DFT results

Crystal  Space group  Functional  Mean atomic volume [Å3/atom]  experimental value
GeHgK2Se4  I-42m  PBEsol  27  -
YPd3Au4  Immm  PBEsol  17  -
As4La3Pd4Sr  C2/m  SevenNet-0 (machine-learned potential)  23  -
AmCl3  P63/m  PBEsol  24  volume = 24.86 Å³/atom (diffraction)
CoFeSb4  P2/m  PBEsol  19  -
Ag3PdSn2Zr2  Pn-3m  PBEsol  19  -
C2SbSnZr4  Amm2  MACE-MPA-0 (machine-learned potential)  18  -
Ba2FN2  C2/c  r2SCAN  20  -
NaLiMnI3Br  P1  r2SCAN  39  -
Ga5PAs2Sb2  Cm  MACE-MPA-0 (machine-learned potential)  25  -
BeHg3STe3  Pm  r2SCAN  30  -
BiCu2SbSr2  C2/m  PBEsol  26  -
CoEuRuSi2  I-4m2  SevenNet-l3i5 (machine-learned potential)  17  -
AlO3Pb  Pm-3m  PBEsol  11  -
SrNbNO2  I4cm  r2SCAN  13  -
AuNi8PdSn2  P-1  PBEsol  13  -